First-principles data

formula; symmetry; system; method; result; expt.
MoSe2; -; 2D sheet; DFT-r2SCAN; "calculated widest band gap in the vicinity of the Fermi level 1.667 eV; calculated energy of the lowest unoccupied state relative to the highest occupied state 1.667 eV"; -
In2Ga4SeS5; -; 2D sheet; DFT (LDA); "calculated widest band gap in the vicinity of the Fermi level 1.623 eV; calculated energy of the lowest unoccupied state relative to the highest occupied state 1.623 eV"; -
MgZnO2; P3m1; point defect N_O (next to 3 Mg and 1 Zn), 1 in 18; DFT-PBE; "calculated widest band gap in the vicinity of the Fermi level 1.145 eV; calculated energy of the lowest unoccupied state relative to the highest occupied state 0.253 eV"; Mg0.5Zn0.5O (alloy): band gap 4.5 eV (film)
SiCO4; P2_1; -; PBEsol+D3; "calculated widest band gap in the vicinity of the Fermi level 6.270 eV; calculated energy of the lowest unoccupied state relative to the highest occupied state 6.270 eV"; -
chalcopyrite InGaP2; I-42d; point defect Al_Ga, 1 in 8; DFT (LDA); "calculated widest band gap in the vicinity of the Fermi level 1.226 eV; calculated energy of the lowest unoccupied state relative to the highest occupied state 1.226 eV"; undoped InGaP2 (alloy, F-43m): band gap 1.9 eV (295 K)
KAlF4; P4/mbm; neutral F interstitial, 24-atom cell; PBE0@PBE; "calculated widest band gap in the vicinity of the Fermi level 5.596 eV; calculated energy of the lowest unoccupied state relative to the highest occupied state 4.457 eV; total spin magnetic moment of the cell 1 μB; highest spin magnetic moment among all atomic sites 0.459 μB"; -
Cd2SeTe; R3m; point defect S_Se, 1 in 7; HSE06@PBE; "calculated widest band gap in the vicinity of the Fermi level 0.941 eV; calculated energy of the lowest unoccupied state relative to the highest occupied state 0.941 eV"; -
Cd5SeTe4; Cm; -; HSE03; "calculated widest band gap in the vicinity of the Fermi level 1.134 eV; calculated energy of the lowest unoccupied state relative to the highest occupied state 1.134 eV"; Cd5SeTe4 (alloy, F-43m): band gap 1.43 eV (photoluminescence)
CdAl2Se4; I41/amd; -; PBE0@PBE; "calculated widest band gap in the vicinity of the Fermi level 3.101 eV; calculated energy of the lowest unoccupied state relative to the highest occupied state 3.101 eV"; CdAl2Se4 (I-4): band gap 3.08 eV (13 K, optical energy gap)
MgCd2ZnO4; P3m1; point defect Cd_Mg (q = 0), 32-atom cell; RPBE; "calculated widest band gap in the vicinity of the Fermi level 0.207 eV; calculated energy of the lowest unoccupied state relative to the highest occupied state 0.207 eV"; -
CsMo3Se3; P6_3/m; point defect Te_Se, 1 in 12; DFT-HSE06; "calculated widest band gap in the vicinity of the Fermi level 0.304 eV; calculated energy of the lowest unoccupied state relative to the highest occupied state 0.304 eV"; -
Mg2SnSiN4; Ama2; point defect Si_Sn (q = 0), 32-atom cell; HSE06@PBE; "calculated widest band gap in the vicinity of the Fermi level 2.094 eV; calculated energy of the lowest unoccupied state relative to the highest occupied state 2.094 eV"; -